{"compound": "SiS2F12", "space_group": "R-3m", "system": "(01-12) surface", "method": "r2SCAN+rVV10", "remark": "perhaps lowered by a distortion", "surface energy [J/m²]": 0.14}
{"compound": "(112) tetragonal CaCu2Si2 surface", "space_group": "I4/mmm", "method": "r2SCAN meta-GGA", "surface energy [J/m²]": 1.22}
{"compound": "tetragonal Si3C", "space_group": "P-4m2", "method": "r2SCAN meta-GGA", "shear modulus [GPa]": 96, "Young modulus [GPa]": 231}
{"compound": "CaScTaNbO3N3", "space_group": "R3", "method": "HSE06 hybrid DFT", "remark": "without LO-TO splitting", "highest-frequency Γ mode without LO–TO splitting [cm-1]": 944}
{"compound": "monoclinic NaCuSiS3", "space_group": "Cc", "method": "r2SCAN meta-GGA", "D_calc [g/cm³]": 2.87, "ΔE vs. competing phases [meV per atom]": 43, "E_coh [eV atom⁻¹]": 3.91}
{"compound": "cubic Ag3Ge5P6", "space_group": "I-43m", "experiment": "band gap = 0.76 eV (single crystal, p-type)", "method": "HSE06 hybrid DFT", "computed lowest direct bandgap [eV]": 0.95}
{"compound": "tetragonal BeAl2GeN4", "space_group": "I-42m", "method": "r2SCAN meta-GGA", "ion-clamped dielectric constant (r²SCAN)": 4.57}
{"compound": "cubic ytterbium telluride", "space_group": "Fm-3m", "method": "HSE06 with spin-orbit coupling where it matters, averaged at 300 K", "average effective mass of holes with the HSE06 hybrid functional [m_0]": 1.20}
{"compound": "orthorhombic AgAu4I4Cl", "space_group": "I212121", "method": "r2SCAN meta-GGA", "cell volume per atom [Å³/atom]": 37.8}
{"compound": "hexagonal LiZrAs", "space_group": "P63/mmc", "method": "r2SCAN meta-GGA", "total magnetic moment per atom [μB/atom]": 0.00}
{"compound": "cubic Hf4Co4SnSb3", "space_group": "P-43m", "method": "r2SCAN meta-GGA", "enthalpy of formation [eV atom⁻¹]": -0.60}
{"compound": "B1 tantalum carbide", "experiment": "plasma energy = 7.9 eV (fit to optical phase data)", "method": "r2SCAN+rVV10, from the optical spectrum", "intraband plasma frequency [eV]": 8.48}
{"compound": "cubic aluminum antimonide", "space_group": "F-43m", "method": "phonons at Γ and the response to a field (r2SCAN+rVV10)", "DC dielectric constant specified in the AMSET settings": 11.4, "effective polar phonon energy [meV]": 42}
{"compound": "LiGe3N4", "space_group": "Aea2", "method": "HSE06 hybrid DFT", "computed energy band gap [eV]": 3.94}
{"compound": "SbAsTe2S", "space_group": "P3m1", "system": "(0001) surface", "method": "r2SCAN+rVV10", "surface energy [J/m²]": 0.16}
{"compound": "orthorhombic LiB2C2", "space_group": "Pnnm", "system": "spin-orbit: if heavy", "method": "r2SCAN with the coupling to phonons", "Sommerfeld constant from r2SCAN with any spin-orbit coupling correction included [mJ/(mol K²)]": 5.19}
{"compound": "trigonal cesium selenite", "space_group": "P-3m1", "system": "temperature: 300", "method": "Boltzmann equation in PET-MAD, on a structure that the potential relaxed and DFT didn't", "average fractional linewidth Γ/ω at T = 300 K from the phonon BTE with an ML potential [%]": 43.00}
{"compound": "monoclinic CaFeF5", "space_group": "C2/c", "experiment": "CaFeF5 (P21/c): volume = 14.11 Å³/atom (diffraction)", "method": "r2SCAN+U", "cell volume per atom [Å³/atom]": 14.5}
{"compound": "KLiBa2Ag2Po2Te4", "space_group": "Pmmn", "method": "r2SCAN+rVV10", "D_calc [g/cm³]": 6.42, "ΔE vs. competing phases [meV per atom]": -14, "E_coh [eV atom⁻¹]": 3.42, "N(EF) [per eV per atom]": 0.07}
{"compound": "rhombohedral Ca2Pr3As4Br", "space_group": "R-3m", "system": "temperature: 300, mass of: Ca, mass: 173.0", "method": "Boltzmann equation in r2SCAN+rVV10, with Ca's mass set to 173", "average phonon linewidth-to-frequency ratio at 300 K from the r2SCAN Boltzmann transport equation with the mass of one element modified [%]": 1.07, "relative coherence contribution to the lattice thermal conductivity at 300 K (BTE, r2SCAN, one element's mass changed) [%]": 3.17, "four-phonon contribution to the total scattering rate of heat-carrying phonons at 300 K with one element's mass modified (BTE, r2SCAN) [%]": 20.6, "mean free path above which phonons carry half of the heat at 300 K (Boltzmann transport equation, r²SCAN, altered mass for one element) [nm]": 17.8}
{"compound": "TaS", "space_group": "P-6m2", "method": "G0W0@r2SCAN", "τe at 2 eV (G₀W₀) [fs]": 5.4, "λ_IMFP of electrons at an energy of 2 eV (G0W0) [nm]": 3.2, "λ_IMFP of electrons at an energy of 5 eV (G0W0) [nm]": 1.0, "G0W0 hole lifetime at 2 eV [fs]": 10.9, "G0W0 hole inelastic mean free path at 2 eV [nm]": 4.4}
{"compound": "monoclinic Sr2La3Nb3O14", "space_group": "P21", "method": "r2SCAN with the gap of HSE06, with independent particles", "film extinction coefficient at 193 nm": 1.14, "refractive index n of the film at 193 nm": 2.19}
{"compound": "rhombohedral AgAs6", "space_group": "R-3", "method": "r2SCAN meta-GGA", "total magnetic moment per atom [μB/atom]": 0.00}
{"compound": "(100) tetragonal ZnMn4N5 surface", "space_group": "I4/m", "method": "r2SCAN meta-GGA", "surface energy [J/m²]": 1.14}
{"compound": "orthorhombic Li3GaGe2", "space_group": "Cmcm", "method": "r2SCAN+rVV10", "total magnetic moment per atom [μB/atom]": 0.00}
{"compound": "tetragonal Mg6Rh3Sn", "space_group": "P4/mmm", "method": "DFT (PBEsol)", "D_calc [g/cm³]": 5.48, "ΔE vs. competing phases [meV per atom]": 49, "N(EF) [per eV per atom]": 0.29}
{"compound": "monoclinic Co3TiO8", "space_group": "P21/c", "method": "r2SCAN meta-GGA", "shear modulus [GPa]": 100, "Young modulus [GPa]": 263}
{"compound": "tetragonal Ti3MnFe8Ga4", "space_group": "P4mm", "method": "r2SCAN meta-GGA", "remark": "the magnetic order is undecided", "total magnetic moment per atom [μB/atom]": 0.32}
{"compound": "(113) tetragonal NaRhPdSb surface", "space_group": "P4/nmm", "method": "DFT (PBEsol)", "surface energy [J/m²]": 0.65}
{"compound": "rhombohedral K3Cu3P2", "space_group": "R-3m", "method": "HSE06 hybrid DFT", "computed energy band gap [eV]": 2.09}
{"compound": "Sc3InTe6", "space_group": "R3", "method": "r2SCAN meta-GGA", "bulk modulus [GPa]": 50}
{"compound": "trigonal SrGe8", "space_group": "P-3m1", "system": "temperature: 300", "method": "Boltzmann equation in PET-MAD, on a structure that the potential relaxed and DFT didn't", "average fractional linewidth Γ/ω at T = 300 K from the phonon BTE with an ML potential [%]": 0.82, "coherence fraction κC/κL at 300 K (MLIP, BTE) [%]": 1.46, "proportion of heat-carrying phonon scattering due to 4-phonon interactions at 300 K (Peierls-Boltzmann equation, machine-learning force field) [%]": 6.8, "phonon mean free path at which the normalized cumulative κL reaches 0.5 (BTE with an MLFF, T = 300 K) [nm]": 48.3}